First-principles data

MACE-MPA-0 (machine-learned potential) gives InAs a cell volume per atom of 29.7 Å3/atom. Experiment gives it a volume of 27.79 Å³/atom (diffraction).